Simulation summary

Task: estimate the DFT-HSE06 result for Fe3Pt2Pd5 in P4/mmm.
Answer: net moment 1.2 μB/atom

Task: estimate the PBE+U result for Ca2MnGe2O7 in P-421m.
Answer: net moment 0.0 μB/atom

Experiment gives unstrained Co (fcc, Fm-3m) a saturation moment per atom of 1.75 μB.
Q: What does MGGAC give for fcc Co (uniaxial [001] strain of -2%)?
A: The net moment is 1.8 μB/atom.

Task: estimate the MS-B86bl result for Fe7Pt2Co5 in P4/mmm, tetragonal (under an applied pressure of 12 GPa).
Answer: net moment 2.1 μB/atom

In the lab, unstrained CoPd (alloy, Fm-3m) shows a saturation moment per atom of 1.165 μB (magnetic induction).
Task: estimate the MS2 result for CoPd in Pmma, orthorhombic (+3% (001) biaxial strain).
Answer: net moment 1.1 μB/atom

Q: What does rVV10 give for U2N3I3 in Pm?
A: The net moment is 0.0 μB/atom.

In the lab, unstrained MnCoGe (Pnma) shows a net moment of 1.29 μB/atom.
Task: estimate the DFT-r2SCAN result for MnCoGe in Pnma, orthorhombic (+2.25% shear, axes [100] and [001]).
Answer: net moment 1.3 μB/atom

Task: estimate the DFT-PBE result for Sc2Fe3CoSi4 in Pma2, orthorhombic.
Answer: net moment 0.1 μB/atom

Q: What does DFT-HSE06 give for NpAs2 in P4/nmm, tetragonal?
A: The net moment is 1.0 μB/atom.

Q: What does DFT-r2SCAN give for Co21Ga2B6 in Fm-3m (at 4 GPa)?
A: The net moment is 0.9 μB/atom.

Q: What does DFT-PBEsol give for Sc3HfCo4 in Pmmm, orthorhombic?
A: The net moment is 0.2 μB/atom.

Q: What does DFT-HSE06 give for CoNi7 in Fm-3m?
A: The net moment is 0.9 μB/atom.